{"compound": "tungstic oxide", "space_group": "Pbcm, #57", "method": "GGA-PBE", "volume per atom [Å³/atom]": 14.4, "observed": "WO3 (P21/c): volume = 13.24 Å³/atom (diffraction)"}
{"compound": "B2NP", "space_group": "P-6m2, #187", "method": "rev-vdW-DF2", "volume per atom [Å³/atom]": 12.2}
{"compound": "PbSnSeTe", "space_group": "P4/mmm", "system": "+1.5% biaxial strain in the (001) plane", "method": "GGA-PBE", "volume per atom [Å³/atom]": 32.5}
{"compound": "iron aluminum hydride (Fe3AlH)", "space_group": "Pm-3m, #221", "system": "-1.6% uniaxial strain along [110]", "method": "GGA-PBEsol", "volume per atom [Å³/atom]": 9.6}